First-principles data

According to WC, AuInSn2 (space group P-3m1) has a density of states within about 0.2 eV of the Fermi energy of 0.361 states/eV per atom and a mean Fermi velocity ⟨v_F⟩ of 9.355 10⁵ m/s.

At the PBE+D3(BJ) level, CrVS4 (space group P2/m) (-4.5% biaxial strain in the (001) plane) shows a max. atomic spin moment m_s of 1.292 μB and a ⟨σ_∥⟩ (tension positive) of -7.771 GPa.

At the r²SCAN level, B2 CaTl shows a volume of 29 Å³/atom. As measured, it has a volume of 28.47 Å³/atom (diffraction).

According to GGA-PBEsol, cubic Na₃S₄Sb (+2% uniaxial strain along [111], other dimensions held) has a low-frequency dielectric constant of 15.

At the r²SCAN level, V2O2Se (space group I41md) (at 4.5 GPa) shows a magnetic moment per atom of 0.6 Bohr magnetons per atom.

At the HSE level, HfGeSi2O8 (space group I-4m2) (on the lattice of HfZrSi2O8) shows a calculated bandgap energy of 2.3 eV.

At the GGA-PBEsol level, orthorhombic CdMnTe₂ (space group Pmmm, no. 47) (+2.4% shear strain between [010] and [100]) shows a mean distance to the closest neighbouring atom of 2.879 Å, a minimum first-shell coordination distance d_min of Te of 2.879 Å and a maximum distance from Te to its first-shell neighbors of 2.949 Å.

According to HSE06@PBE, rhombohedral CdMgSTe (space group R3m, no. 160) (+2% biaxial strain in the (10-10) plane) has a calculated bandgap energy of 1.2 eV.